When TaTiC (space group #156) is calculated with r²SCAN+SOC, the V/N is 13 Å³ per atom.

We ran GFN1-xTB (tight binding) on CSi₃ (space group #160) and found that its V/N is 16 Å³ per atom.

In the lab, GaP (F-43m) at ambient pressure shows a volume of 20.24 Å³/atom (diffraction). When zinc-blende GaP (space group F-43m) (at 1.5 GPa) is calculated with MACE-MPA-0 (machine-learned potential), the V/N is 21 Å³ per atom.

Experiment gives HfN (Fm-3m) a plasma energy of 8.09 eV (film, 295 K, Drude-Lorentz fit to published optical spectra). We ran r2SCAN on rock-salt hafnium mononitride and found that its DOS near EF (about ±0.2 eV) is 0.300 states/eV per atom, its mean Fermi velocity ⟨vF⟩ is 11.06 10⁵ m/s, its direction-averaged ωp is 9.345 eV and its orientation-averaged ρλ product is 6.581 10⁻¹⁶ Ω m².

When CdTe (F-43m) is measured, the thermal conductivity is 6.28 W/(m K) (lattice part). When zinc-blende cadmium telluride is calculated with PBEsol, the average κL at 300 K is 6.459 W m-1 K-1 and the average κL at 300 K (isotopically pure) is 6.621 W m-1 K-1.

Measurements on PtV3 (Pm-3n) find a volume of 13.95 Å³/atom (diffraction). We ran BLYP on A15 PtV₃ and found that its V/N is 14 Å³ per atom.

Measurements on Mo (Im-3m) find a product of resistivity and mean free path of 7.7 10⁻¹⁶ Ω m² (film, 295 K, by Fuchs' model, Fuchs-Sondheimer fit of resistivity against thickness). Measurements on unstrained Mo (Im-3m) find a plasma energy of 7.46 eV (Drude fit by eye to infrared optical constants), a plasma energy of 7.2 eV (295 K, Drude fit) and a plasma energy of 7.46 eV (by Drude fit to optical constants). When bcc molybdenum (-1.6% (001) biaxial strain) is calculated with LDA, the DOS near EF (about ±0.2 eV) is 0.633 states/eV per atom, the mean Fermi velocity ⟨vF⟩ is 8.100 10⁵ m/s, the direction-averaged ωp is 9.105 eV, the basal-plane Drude plasma energy ħω_p is 9.108 eV, the unscreened plasma frequency along c is 9.100 eV and the orientation-averaged ρλ product is 5.623 10⁻¹⁶ Ω m².

When AlBNAs (space group #160) (under uniaxial strain of -3% in the [0001] direction) is calculated with PBEsol on HSE06 bands with spin–orbit coupling, the spherically averaged electron mobility μn (300 K) is 360.3 cm2/V·s, the μe along the stress axis at 300 K is 366.2 cm2/V·s and the mean electron mobility transverse to the applied stress at 300 K is 357.4 cm2/V·s.